Calculated properties

2H-MoTe2 (space group P63/mmc), sheet, 4 layers | LDA | conduction band minimum below the vacuum level 4.23 eV; vs measured: MoTe2 (P63/mmc): electron affinity 4.14 eV (film, 5.6 nm, UPS valence edge combined with the Tauc gap)
PtPdGe2 (space group Pmn21, orthorhombic), (0 1 0) slab, 5.7 Å film | LDA | DOS within ~0.2 eV of E_F 0.528 states/eV per atom
AlBNP (space group P3m1), Zn substituting for Al, 1 in 9 | PBE+D3(BJ) (remark: doubtful) | net spin magnetisation per cell 1 μ_B
beta-CeIr2Si2, neutral vacancy on the silicon sublattice (VSi) (4-fold site), 30-atom cell, from the pure elements | LDA | E_form 2.51 eV
Pb3Bi5SbTe12, 2D sheet | r2SCAN (remark: doubtful: the cell and its end members may not have kept one structure) | mixing energy relative to isostructural PbBi2Te4 and PbSb2Te4 sheets -0.480 meV/atom
B33 ZrNi (space group Cmcm, orthorhombic), (0 0 1) slab, 12.2 Å film | SCAN | work function 3.96 eV
TiW3Al2C2 (space group P3m1, trigonal) | PBEsol (remark: without LO-TO splitting) | highest-frequency Γ mode without LO–TO splitting 709 cm^-1
NaLiTaNbO6 (space group R3, rhombohedral), neutral interstitial lithium (Li_{i}), 40-atom cell, from the pure elements | PBE | E_form -0.41 eV
AgCrS2 (space group R3m), (11-20) surface, 7.1 Å film | PBE | ionization potential (IP) 4.93 eV
CuCrS2 (space group R3m, rhombohedral) | PBE | largest local magnetic moment (spin contribution) 3.138 μ_B; vs measured: ordered moment 2.37 μB (for Cr, by neutron diffraction)
W3S5Te (space group Cm, monoclinic), 2D sheet, 1 layer | LDA | calculated E_gap 1.76 eV
wurtzite CuCl (space group P63mc) | PBE (remark: doubtful: it includes the strain energy of another functional's geometry) | E_f -0.39 eV atom⁻¹; vs measured: CuCl (F-43m): formation enthalpy -33 kcal/mol (298 K)
B3 TiC | HSE06 | calculated lowest direct bandgap 1.135 eV
hexagonal TaB2 | PBE | cell volume per atom 9.2 Å^3/atom; vs measured: volume 8.93 Å³/atom (diffraction)
RuO2 (space group P42/mnm, tetragonal) | PBEsol (remark: doubtful) | ⟨d_NN⟩ 1.933 Å
beta-Lu2Si2O7, (1 1 0) slab, 10.6 Å film | HSE06@PBE | conduction band minimum below the vacuum level 2.11 eV
ScZnInO4 (space group R3m) | PBEsol | minimum optical phonon frequency ω_min at the Γ point (imaginary modes negative) 79.99 cm^-1
Hf2Sn2S3Se5 (space group Cm, monoclinic), 2D sheet, 1 layer | r²SCAN+D3(BJ) | electron effective mass 0.65 m_0
melonite (NiTe2) | PBEsol (remark: doubtful: it includes the strain energy of another functional's geometry) | E_f -0.26 eV atom⁻¹; vs measured: formation enthalpy -21 kcal/mol (298 K)
GaAl5N6 (space group Cm, monoclinic) | LAK | calculated largest energy gap near the Fermi level 4.739 eV | calculated gap between the highest occupied and lowest unoccupied levels 4.739 eV
Janus PtSSe (space group P3m1, trigonal), 2D sheet, 4 layers | LDA (remark: doubtful) | DOS within ~0.2 eV of E_F 0.163 states/eV per atom
SnGe2O6 (space group C2) | PBE (remark: doubtful) | calculated E_gap 2.48 eV
BaCaSi4 (space group C2221, orthorhombic), (1 1 0) slab, 13.0 Å film | PET-OMAD-S (machine-learned potential) | surface energy σ 0.65 J/m^2
Ba2S3 (space group I41md) | PBE | a-axis length 6.098 Å | c lattice constant 16.14 Å | density 4.105 g cm⁻³ | ⟨d_NN⟩ 2.728 Å | closest atom–atom distance 2.110 Å; vs measured: a = 6.112, c = 15.95 Å (experimental cell quoted from ICSD 70058), density 4.13 g/cm³ (single crystal, X-ray density, X-ray diffraction)